- zincblende BAs: PBEsol, at 300 K with vibrations, on the crystal relaxed again in that volume per atom 13.7 Å3/atom; vs expt.: volume = 13.63 Å³/atom (diffraction)
- rock-salt NaBr [Fm-3m]: GGA-PBE maximum phonon frequency at Γ with the non-analytical term correction 195 cm⁻¹, LO phonon frequency at Γ 195 cm⁻¹; vs expt.: zone-centre LO phonon = 209 cm⁻¹ (infrared reflectivity oscillator fit)
- TiB [Pnma]: PBE+D3 E_form -0.90 eV/atom; vs expt.: formation enthalpy = -160 kJ/mol (298 K)
- monoclinic potassium lead chloride (KPb₂Cl₅) [P2₁/c]: B3LYP calculated smallest direct band-gap energy Eg,dir 4.86 eV; vs expt.: band gap = 4.79 eV (monoclinic)
- calciotantite (CaTa₄O₁₁): r2SCAN+D3 static k value 36.4; vs expt.: static permittivity = 52.3 (along c, LCR meter)
- stannite Cu₂CdSnSe₄: PBE0 calculated energy band gap 1.30 eV; vs expt.: band gap = 0.9 eV (stannite, 298 K)
- ilmenite NiTiO3 [R-3], on the r2SCAN+U structure: r2SCAN with its own U and V Ni spin magnetic moment ms 1.76 μ_B; vs expt.: ordered moment = 2.25 μB (ilmenite, for Ni)
- α-Mn₂O₃ [Pbca]: r2SCANh calculated energy band gap 1.58 eV; vs expt.: Mn2O3 (ζ, perovskite, P-1): band gap = 0.45 eV (direct)
- C15 HfMo₂: rVV10 volume per atom 18.4 Å3/atom; vs expt.: volume = 17.97 Å³/atom (diffraction)
- monazite NdPO₄: HSEsol (remark: of the electrons alone, at long wavelengths) refractive index n 1.79, linear birefringence 0.0647; vs expt.: refractive index = 1.795 (monazite, at 589 nm, middle principal value, natural mineral)
- indium antimonide (InSb): MS2 a 6.541 angstrom; vs expt.: a = 6.47 Å (zinc blende, principal phase of zone-levelled In-Sb-Te ingot, X-ray diffraction)
- orthorhombic cesium mercury chloride (Cs₂HgCl₄) [Pnma]: r2SCAN+rVV10 volume per atom 34.4 Å3/atom; vs expt.: volume = 35.76 Å³/atom (295 K, diffraction)
- tetragonal CsPb₂Br₅ [I4/mcm]: PBE+D3, Reuss's bound, as under hydrostatic pressure bulk modulus B 14 GPa; vs expt.: bulk modulus = 11.5 GPa (tetragonal layered, high-pressure diffraction)
- cubic Laves phase ZrZn₂: vdW-DF-cx vL 5.16 km s⁻¹, transverse acoustic velocity 2.91 km s⁻¹, Debye temperature θD 381 K; vs expt.: Debye temperature = 327 K (cubic Laves, MgCu2 type, calorimetric, low-temperature heat capacity)
- orthorhombic O4 Se1 Tl2 [Pnma]: GGA-PBEsol (remark: it relaxed far from the starting structure) a 7.870 angstrom, unit-cell parameter b 5.796 angstrom, lattice parameter c 11.378 angstrom; vs expt.: a = 7.939, b = 6.084, c = 10.965 Å (diffraction, on the paper's own axes)
- La2Zr2O7 [Fd-3m]: DFT-LDA modulus of elasticity in shear (isotropic) 92.1 GPa, E (polycrystalline average) 236 GPa, Poisson coefficient ν in the isotropic approximation 0.282, single-crystal elastic constant C11 293 GPa, single-crystal elastic constant C12 124 GPa, single-crystal elastic constant C13 124 GPa; vs expt.: shear modulus = 94.2 GPa (pyrochlore, ceramic, 298 K, fully dense value, ultrasonic pulse-echo), Young's modulus = 204.6 GPa (polycrystal, 98.75% dense, ultrasonic reflection), Poisson's ratio = 0.268 (pyrochlore, 298 K, ultrasonic pulse-echo)
- C15 LuRh2 [Fd-3m]: vdW-DF3-opt2 total magnetic moment per atom 0.00 Bohr magnetons per atom
- rhombohedral BiI₃, geometry from r2SCAN plus rVV10 nonlocal correlation: r2SCAN0 calculated energy band gap 3.93 eV; vs expt.: optical gap = 1.67 eV (rhombohedral R-3, single crystal)
- trigonal Ca1 H2 O2 [P-3m1]: BLYP a 3.656 angstrom, lattice parameter c 5.211 angstrom; vs expt.: a = 3.593, c = 4.909 Å (portlandite (CdI2 type), 299 K, X-ray diffraction)
- perovskite PrScO₃: HSEsol volume per atom 12.8 Å3/atom; vs expt.: volume = 13.01 Å³/atom (298 K, diffraction)
- trigonal cerium oxide (Ce₂O₃) [P-3m1]: r2SCAN+U, with Ce³⁺ and U = 5 eV calculated energy band gap 2.87 eV; vs expt.: band gap = 2.4 eV
- orthorhombic calcium copper oxide (Ca₂CuO₃) [Immm]: optB86b-vdW calculated smallest direct band-gap energy Eg,dir 0.41 eV
- MgAl₂O₄ spinel [Fd-3m]: r2SCAN0 electronic part of the relative permittivity (εel) 2.77; vs expt.: electronic permittivity = 2.95 (square of refractive index, labelled sodium D line)
- rocksalt RbBr [Fm-3m]: PBE0 maximum phonon frequency at Γ with the non-analytical term correction 120 cm⁻¹, LO phonon frequency at Γ 120 cm⁻¹; vs expt.: zone-centre LO phonon = 127 cm⁻¹ (infrared reflectivity oscillator fit)
- monoclinic potassium gadolinium fluoride (K₃GdF₆) [P2₁/c]: DFT-LDA volume per atom 17.3 Å3/atom
- monoclinic WO₃ [P2₁/c], at the r²SCAN equilibrium geometry: r2SCANh calculated energy band gap 2.77 eV; vs expt.: band gap = 2.7 eV (indirect)
- orthorhombic barium yttrium copper oxide (Ba₂YCu₃O₇) [Pmmm]: vdW-DF3-opt2 a 3.806 angstrom, unit-cell parameter b 3.895 angstrom, lattice parameter c 11.593 angstrom; vs expt.: a = 3.813, b = 3.881, c = 11.63 Å (diffraction, on the paper's own axes)
- LaAu [Pnma]: r2SCAN+D3 a 7.575 angstrom, unit-cell parameter b 4.840 angstrom, lattice parameter c 5.908 angstrom; vs expt.: a = 7.605 Å (single crystal, 295 K, single-crystal X-ray diffraction, on the paper's own axes)
- spinel CdCr₂O₄: PBEsol+U (remark: on the crystal relaxed again in that) electronic part of the relative permittivity (εel) 5.37; vs expt.: electronic permittivity = 4.6 (cubic spinel, single crystal, infrared reflectivity fit)
- HoNiSb [F-43m], on the r2SCAN structure: CAM-B3LYP (remark: 4f levels left out) calculated energy band gap 2.51 eV; vs expt.: band gap = 0.15 eV (thermal activation gap)
- delta-Y₂S₃, at the r²SCAN equilibrium geometry: evGW0 calculated energy band gap 3.08 eV; vs expt.: band gap = 2.58 eV (monoclinic)
- orthorhombic B3 Cs1 O5 [P2₁2₁2₁]: HSE06+D3 volume per atom 13.3 Å3/atom; vs expt.: volume = 13.49 Å³/atom (diffraction)